DFT results

1. spinel TiS2: DFT-HSE06 theoretical band gap 0.0 eV; vs measured: TiS2 (CdI2 type, P-3m1): band gap 0.3 eV (single crystal)
2. Ge1 O4 Zr1 [Cmmm], biaxial ε_∥ = -1.5%, (001) plane: WC theoretical band gap 1.4 eV
3. ordered In0.75Ga0.125Al0.125Sb [R3m]: r²SCAN+rVV10 theoretical band gap 0.0 eV
4. wurtzite GaP, biaxial ε_∥ = +0.75%, (10-10) plane: M06-SX theoretical band gap 2.1 eV; vs measured: GaP (P63mc): band gap 2.19 eV (nanostructure, film, 10 K, photoluminescence excitation)
5. Au1 Hf1 Mn1 Rh1 [F-43m], at the lattice parameters of HfMnRuRh: DFT-HSE06 theoretical band gap 0.0 eV
6. CdZn4S5 [R3m]: DFT-HSE06 theoretical band gap 2.8 eV; vs measured: CdZn4S5 (alloy, F-43m): band gap 3.25 eV (film, 190 nm, optical absorption)
7. ordered HgS0.25Te0.75 [Cm]: DFT-r2SCAN theoretical band gap 0.0 eV
8. Al4 Cu1 Ir2 Mo1 [P4mm]: DFT-HSE06 theoretical band gap 0.0 eV
9. Mg1 S2 Sr1 [P4/mmm], at the lattice parameters of CaMgS2: DFT-HSE06 theoretical band gap 2.9 eV
10. Se1 Sn1 Te1 [P-3m1], biaxial ε_∥ = -3%, (0001) plane: HISS theoretical band gap 0.0 eV
11. Ba2RuAlO6 [Fm-3m], +1.5% shear strain between [110] and [001]: DFT-HSE06 (remark: not the ground state) theoretical band gap 1.9 eV
12. La2 Mg1 O6 Si1 [R-3]: r²SCAN50+SOC theoretical band gap 8.7 eV
13. Be2SnZn2Se5 [Imm2]: mBJ theoretical band gap 0.9 eV
14. Ca1 Cu1 La2 [P4mm]: HISS theoretical band gap 0.0 eV
15. Cu1 Ga2 La1 [R-3m], at the lattice parameters of LaAuGa2: HSE12s theoretical band gap 0.0 eV
16. Ag1 Cu1 F6 [R-3], (11-20) plane strained biaxially by +2.4%, remaining dimensions unchanged: HISS theoretical band gap 3.4 eV
17. La1 Si2 Y1 [Amm2]: DFT-PBEsol theoretical band gap 0.0 eV
18. double perovskite Sr2CrSbO6 [C2/m]: optPBE-vdW theoretical band gap 0.5 eV
19. In3 N2 P1 [P3m1], under uniaxial strain of +2% in the [11-20] direction: mBEEF theoretical band gap 0.0 eV
20. ordered Cd0.2Zn0.8Se0.8Te0.2 [R3m], biaxial ε_∥ = -0.8%, (11-20) plane: DFT-PBEsol theoretical band gap 0.0 eV
21. Ga2 Mg1 O6 Si1 [I4/m]: DFT-PBEsol theoretical band gap 0.5 eV
22. Al1 Bi1 In1 P1 [P2221], at the lattice parameters of InAlPSb: HSEsol theoretical band gap 0.3 eV
23. Al6TeO12 [R-3]: evGW0@PBEsol theoretical band gap 6.4 eV
24. ordered Al0.4In0.2Ga0.4As [Cm], biaxial ε_∥ = +1.2%, (010) plane: TPSS theoretical band gap 0.7 eV
25. Ru7Al [Fm-3m]: DFT-HSE06 theoretical band gap 0.0 eV
26. Pb6Se3TeS2 [C2/m]: DFT-r2SCAN theoretical band gap 0.5 eV
27. P1 Si1 [P-3m1], biaxial ε_∥ = -1%, (0001) plane: HSE06+D3(BJ) theoretical band gap 1.1 eV; vs measured: unstrained P1 Si1 (Cmc21): band gap 1.71 eV
28. HfAgSn [P63mc]: DFT-HSE06 theoretical band gap 0.0 eV
29. Ba1 F5 La1 [C2/c]: DFT-HSE06 theoretical band gap 9.3 eV
30. P1 Pd1 Y1 [P63/mmc]: DFT-HSE06 theoretical band gap 0.0 eV
31. face-centered cubic Ag, under uniaxial strain of +1.6% in the [111] direction: DFT-HSE06 theoretical band gap 0.0 eV; vs measured: unstrained Ag (Fm-3m): band gap 0 eV (a metal, no gap)
32. Ga2Al2In3P7 [Imm2]: DFT-HSE06 theoretical band gap 2.3 eV